DFT results

Formula & Symmetry & Case & Theory & Remark & Result & measured \\
\hline
indium monosulfide & P6$_3$/mmc, no. 194 & free-standing 2D crystal, 1 layer thick & r2SCAN+rVV10 & - & electron affinity χ 4.35 eV & - \\
ordered Sn$_{0.5}$Si$_{0.5}$O$_2$ & Pc, no. 7 & (010)-oriented surface, slab thickness = 16.0 Å & HSE06@PBE & - & theoretical VBM–CBM gap 4.49 eV & - \\
In3GaSe3S & - & sheet & LDA & - & formation energy per atom -0.51 eV per atom & - \\
InGaAsBi & Pmm2, no. 25 & neutral indium antisite on the bismuth site, 32-atom supercell at +2.4% (100) epitaxial strain, {100} in tetragonal indexing & PBE & - & density of states N(E) averaged over approximately E$_F$ ± 0.4 eV 0.203 states/eV per atom & - \\
TiSi$_3$O$_8$ & C2/m, no. 12 & neutral titanium antisite on the silicon site (site 2 of 2), 36-atom supercell, referenced to the pure elements & SevenNet-0 (machine-learned potential) & - & E$_{form}$ -1.18 eV & - \\
ordered Mg$_{0.75}$Zn$_{0.25}$O & Pm$\bar{3}$m, no. 221 & neutral vacancy on the zinc sublattice, supercell of 32 atoms & PBEsol & doubtful: the moment doesn't fit the electron count, so bands are partly filled on this k-mesh & total spin magnetic moment of the cell 1.71 μB; maximum local spin moment 0.118 μB & - \\
nickel germanide & - & slab model of the (100) surface, ≈8 Å thick, Ge → Al substitution at the outermost Ge sites & optB86b-vdW & - & density of states N(E) averaged over approximately E$_F$ ± 0.2 eV 0.549 states/eV per atom & - \\
FeB-type titanium monosilicide & Pnma, no. 62 & - & PBE & - & density of states N(E) averaged over approximately E$_F$ ± 0.4 eV 0.405 states/eV per atom & - \\
BeZnO$_2$ & I$\bar{4}$2d, no. 122 & (110)-oriented surface, slab thickness = 7.6 Å & PBE & - & mean NN distance 1.691 Å; film thickness t from the outermost nuclear positions 6.431 Å; minimum interatomic distance 1.539 Å & - \\
SnGeSi$_6$O$_{16}$ & Immm, no. 71 & - & PBEsol & - & crystal density 4.970 g/cc; mean NN distance 1.793 Å; length of lattice vector a 6.023 Å; b lattice parameter 6.138 Å; lattice constant c 11.13 Å; average distance from Ge to its 6 nearest neighbors 1.890 Å & - \\
stishovite (silica) & - & (100)-oriented surface, slab thickness = 14.7 Å & revPBE & doubtful: it includes the strain energy of another functional's geometry & surface energy γ 0.84 J/m² & SiO2 (phase not stated): mean surface energy 0.307 J/m² (silica) \\
α-quartz germanium dioxide & P3$_2$21, no. 154 & - & PBEsol & - & length of lattice vector a 4.988 Å; lattice constant c 5.691 Å; crystal density 4.251 g/cc & a = 4.987, c = 5.652 Å (α-quartz type, 299 K), density 4.228 g/cm³ (hexagonal, α-quartz type) \\
ordered Ta$_{0.5}$Nb$_{0.5}$N & Pmm2, no. 25 & - & PET-MAD-S 1.6 (machine-learned potential) & - & Hill-averaged shear modulus G$_H$ 215.3 GPa; Young's modulus E in the Hill approximation 513.0 GPa & - \\
ordered Ga$_{0.5}$Al$_{0.5}$N & P3m1, no. 156 & (11$\bar{2}$0)-oriented surface, slab thickness = 6.3 Å & HSE06@PBE & - & valence band maximum below the vacuum level 6.73 eV & - \\
In$_2$GaAs$_3$ & Imm2, no. 44 & (100)-oriented surface, slab thickness = 4.2 Å & AM05 & doubtful: it includes the strain energy of another functional's geometry & surface energy γ 0.43 J/m² & - \\
LaPd$_2$Zn & P6$_3$/mmc, no. 194 & - & PBE & - & density of states N(E) averaged over approximately E$_F$ ± 0.2 eV 0.412 states/eV per atom & - \\
ZrWN2 & P-6m2 & neutral N vacancy (next to 2 W and 3 Zr), 32-atom cell & PBE & - & density of states N(E) averaged over approximately E$_F$ ± 0.4 eV 0.370 states/eV per atom & - \\
InAlSb2 & R3m & (11-20) surface, 4.5 Å film & PBE0@PBE & - & electron affinity χ 3.22 eV & - \\
orthorhombic PdS2 & Pbca & sheet, 4 layers & rVV10 & - & mean NN distance 2.203 Å; vertical height h between the lowest and highest atoms 12.66 Å; average layer-to-layer distance 3.785 Å & - \\
InGa$_2$As$_3$ & Imm2, no. 44 & (100)-oriented surface, slab thickness = 4.1 Å & LDA & - & theoretical VBM–CBM gap 1.48 eV & - \\
rock-salt SrTe & Fm-3m & Zn substituting for Sr, 1 in 16 & r2SCAN & - & length of lattice vector a 6.703 Å; ⟨d$_{NN}$⟩ (dopant site, 6-fold coordination) 3.160 Å; lattice volume change on a per-atom basis -0.119 % & - \\
PbSi$_3$CGe$_3$ & Cm, no. 8 & (010)-oriented surface, slab thickness = 3.8 Å & PBEsol & - & surface energy γ 0.85 J/m² & - \\
antimony selenide & Pnma, no. 62 & free-standing 2D crystal, 1 layer thick & PBE+D3(BJ) & - & theoretical VBM–CBM gap 0.81 eV & bulk Sb2Se3 (orthorhombic, (Sb2Se3)n ribbons along c, Pnma): band gap 1.29 eV (single crystal, 300 K, optical absorption) \\
cadmium & - & slab model of the (001) surface, ≈11 Å thick, Cd → Ag substitution at the outermost Cd sites & optB86b-vdW & - & density of states N(E) averaged over approximately E$_F$ ± 0.2 eV 0.272 states/eV per atom & - \\
SrZn2Ag & P4/mmm & (110) surface, 9.7 Å film & r2SCAN & - & surface energy γ 0.36 J/m² & - \\
NbSi2 & P3112 & Hf substituting for Nb, 1 in 9 & PBEsol & - & density of states N(E) averaged over approximately E$_F$ ± 0.4 eV 0.303 states/eV per atom & - \\
SnGe$_2$N$_4$ & P2$_1$/m, no. 11 & - & MS2 & doubtful & orientationally averaged effective hole mass (harmonic average) 4.629 m_0 & - \\
Ga$_3$AlP$_2$As$_2$ & Pm, no. 6 & - & PBEsol & doubtful & mean clamped-ion dielectric constant 11.29 & - \\
zinc telluride & - & (110)-oriented surface, slab thickness = 17.5 Å & PBE & - & valence band maximum below the vacuum level 5.18 eV & ionisation energy 5.76 eV ((110) face) \\
Sn$_2$CGe & P3m1, no. 156 & (11$\bar{2}$0)-oriented surface, slab thickness = 5.9 Å & PBEsol & doubtful: it includes the strain energy of another functional's geometry & surface energy γ 0.46 J/m² & - \\
Mg2Pb3SnS6 & P3m1 & neutral S interstitial, 36-atom cell, from the pure elements & TPSS & doubtful: it includes the strain energy of another functional's geometry & E$_{form}$ 1.05 eV & - \\
Mg2Zn5O7 & R3m & neutral Zn vacancy (site 3 of 5), 42-atom cell, from the pure elements & PBE & - & E$_{form}$ 5.33 eV & - \\